{"compound": "B2 TiRu (110) surface", "system": "t_film = 10.8 Å", "method": "vdW-DF-cx", "N(E) within ~0.2 eV of EF [states/eV per atom]": 0.686}
{"compound": "BaSrInTaO₆", "space_group": "I4/mmm, No. 139", "method": "MACE-MPA-0 (machine-learned potential)", "volume [Å³ per atom]": 15}
{"compound": "CdI2-type platinum(IV) selenide", "system": "neutral H at an interstitial site (Hᵢ), 27-atom host supercell", "method": "optB88-vdW", "N(E) within ~0.4 eV of EF [states/eV per atom]": 0.264}
{"compound": "GeSi2N4", "space_group": "Cc", "system": "Al substituting for Si (site 2 of 2), 1 in 8", "method": "LAK", "net spin magnetisation per cell [Bohr magnetons]": 1, "maximum site-projected spin moment [Bohr magnetons]": 0.101}
{"compound": "Fe₂CoNi (010) surface", "space_group": "Cm, No. 8", "system": "t_film = 3.8 Å", "method": "r²SCAN+rVV10", "remark": "doubtful: it includes the strain energy of another functional's geometry", "surface energy [J/m²]": 2.7}
{"compound": "tungsten(IV) oxide (WO₂)", "space_group": "P2₁/c, No. 14", "method": "PBE", "volume [Å³ per atom]": 10, "expt.": "volume 11.09 Å³/atom (diffraction)"}
{"compound": "ordered Si₀.₅Ge₀.₅", "space_group": "Cm, No. 8", "system": "neutral Si interstitial (Siᵢ), silicon-rich, 36 atoms/cell", "method": "PBE", "remark": "doubtful", "formation energy E_f [eV]": 3.3}
{"compound": "ordered W₀.₅Mo₀.₅Te₂", "space_group": "Pm, No. 6", "system": "neutral Te antisite on the Mo site (Te_Mo) (site 2 of 2), 24-atom host supercell", "method": "vdW-DF-C09", "N(E) within ~0.4 eV of EF [states/eV per atom]": 0.382}
{"compound": "MgHgSeTe", "space_group": "R3m, No. 160", "system": "P dopant on a Se site (P_Se), substituted fraction x = 1/7", "method": "LDA", "theoretical largest gap near EF [eV]": 0.243, "theoretical ε(lowest unoccupied) − ε(highest occupied) [eV]": 0.000}
{"compound": "ZrNbN₂", "space_group": "P6̄m2, No. 187", "method": "PBEsol", "N(E) within ~0.4 eV of EF [states/eV per atom]": 0.376}
{"compound": "PtAuBiSn", "space_group": "P3m1, No. 156", "method": "PET-MAD-S 1.6 (machine-learned potential)", "volume [Å³ per atom]": 23}
{"compound": "Al₅InSb₆ (101̄0) surface", "space_group": "P31m, No. 157", "system": "t_film = 6.5 Å", "method": "r2SCAN", "EA [eV]": 4.5}
{"compound": "TaNb₂Co₈Al", "space_group": "Cm, No. 8", "method": "PBE", "volume [Å³ per atom]": 12}
{"compound": "Pb₂HfTiO₆", "space_group": "I4mm, No. 107", "system": "Sb dopant on a Pb site (Sb_Pb), substituted fraction x = 1/8", "method": "SCAN", "net spin magnetisation per cell [Bohr magnetons]": 0.927, "maximum site-projected spin moment [Bohr magnetons]": 0.532}
{"compound": "3R-tungsten(IV) sulfide", "system": "2D sheet, 3-layer slab", "method": "PBE+rVV10L", "remark": "doubtful", "E_vac − E_VBM [eV]": 5.2, "expt.": "WS2 (R3m): ionisation energy 5.74 eV (film, 1 layer)"}
{"compound": "ZrPtS₂Se₂", "space_group": "Pm, No. 6", "system": "2D sheet, layer number N = 1", "method": "PBE+D3(BJ)", "E_form [eV/atom]": -0.8}